Computed values

Task: estimate the GW (G0W0 from PBEsol) result for tetragonal tin dioxide (SnO<sub>2</sub>) (P4<sub>2</sub>/mnm) (lattice fixed to that of TiO<sub>2</sub>).
Answer: computed min. direct gap 5.026 eV
In experiments on unstrained SnO2 (P42/mnm), the band gap is 3.6 eV (300 K, optical).

Q: What does TASK give for P4SeO7 (P-1) (at 4 GPa)?
A: The computed min. direct gap is 3.859 eV.

Task: estimate the HSE06+D3(BJ) result for orthorhombic LuInO<sub>3</sub> (Cmc2<sub>1</sub>).
Answer: computed min. direct gap 3.092 eV

Task: estimate the CAM-B3LYP result for Sn2TiSSe5 (P3m1).
Answer: computed min. direct gap 3.806 eV